First-principles data

Crystal & Symmetry & Method & Theoretical band gap [eV] & measured \\
\hline
Ca$_{4}$BiSe$_{2}$Br & Cmmm & r2SCAN+rVV10 & 0.94 & - \\
K2CuP & Cmcm & DD-r2SCANH with spin-orbit coupling & 2.28 & - \\
RaCu$_{2}$ & P6/mmm & r2SCAN meta-GGA & 0.00 & - \\
orthorhombic Cu$_{3}$AsS$_{4}$ & - & HSE06 hybrid DFT & 0.97 & band gap = 1.24 eV \\
MgZnO2 & P4/mmm & HSE06 hybrid DFT & 3.49 & Mg0.5Zn0.5O (alloy): band gap = 4.5 eV (film) \\
LiAg$_{3}$O$_{2}$ & Ibam & HSE06 hybrid DFT & 1.86 & - \\
Nb5S & Amm2 & DFT (PBE) & 0.00 & - \\
SrZnSnSe$_{4}$ & I222 & r2SCAN meta-GGA & 2.00 & SrZnSnSe4 (orthorhombic): band gap = 2.14 eV \\